Calculated properties

Formula & Symmetry & System & Method & Calculated minimum direct energy gap [eV] & lab value \\
\hline
alpha-BeSO4 & - & - & HSE06@PBE & 9.405 & - \\
O3-CoLiO2 & - & - & WC & 0.928 & - \\
ZrSiC2 & R3m, #160 & - & PBE0 & 2.431 & - \\
scandium gallium nitride (Sc2GaN3) & I4/mmm, #139 & uniaxially strained by -4.5% along [001], zero transverse strain & mBJ & 1.454 & - \\
magnesium cadmium sulfide (MgCdS2) & P3m1, #156 & fixed MgCdSe2 cell & HSE06@PBE & 2.406 & - \\
rock-salt PbTe & - & +1.5% (001) biaxial strain & PBE & 0.842 & unstrained PbTe (rocksalt, Fm-3m): smallest direct gap = 0.32 eV (300 K) \\
zinc oxide (ZnO) & - & pressurized to 2.5 GPa & GW (G0W0@PBE) & 1.890 & ZnO (wurtzite, P63mc) at ambient pressure: band gap = 3.2 eV \\
aluminum hydride (AlH3) & R-3c, #167 & - & PBE & 1.950 & optical gap = 3.72 eV (powder, UV-vis diffuse reflectance absorption edge) \\
aluminum arsenide (AlAs) & - & pressurized to 4 GPa & LDA & 2.328 & AlAs (F-43m) at ambient pressure: smallest direct gap = 2.9 eV (300 K) \\
Ga3NP2 & I-4m2, #119 & +0.75% (001) biaxial strain & PBEsol & 0.272 & - \\
delta-HAlO2 & Pmn2_1, #31 & +1.5% (001) biaxial strain & HSE06 & 7.649 & - \\
cubic Na3SbSe4 & I-43m & +1% biaxial strain in the (001) plane & HSE06@PBE & 1.996 & - \\
GaCaGeH & P3m1, #156 & - & LDA & 0.871 & - \\
3R-InAgO2 & - & +4.5% (0001) biaxial strain & HSE06@PBE & 2.492 & unstrained InAgO2 (3-layer polytype, R-3m): smallest direct gap = 3.0 eV (powder, diffuse reflectance) \\
NaNCO & R3m, #160 & +2.4% (0001) biaxial strain & WC & 4.691 & - \\
strontium iodide (SrI2) & Fm-3m, #225 & - & SCAN & 3.463 & - \\